First-principles data

Experiment gives Te (P3121) a highest zone-centre phonon of 141.2 cm⁻¹ (powder, Raman). We ran PBE+D3(BJ) on trigonal Te (remark: without LO-TO splitting) and found that its highest-frequency Γ mode without LO–TO splitting is 126 cm-1.

In experiments on unstrained GeO2 (rutile, P42/mnm), the highest zone-centre phonon is 870 cm⁻¹ (B2g Raman). We ran DFT-PBE on rutile GeO2 in P42/mnm (-1% biaxial strain in the (100) plane) (remark: without LO-TO splitting) and found that its highest-frequency Γ mode without LO–TO splitting is 795 cm-1.

We ran SevenNet-l3i5 (machine-learned potential) on tetragonal Sc2TiAlO6 in P4/mmm (remark: without LO-TO splitting) and found that its highest-frequency Γ mode without LO–TO splitting is 833 cm-1.

We ran DFT-PBEsol on tetragonal NaAgSe in P4/nmm (remark: without LO-TO splitting) and found that its highest-frequency Γ mode without LO–TO splitting is 170 cm-1.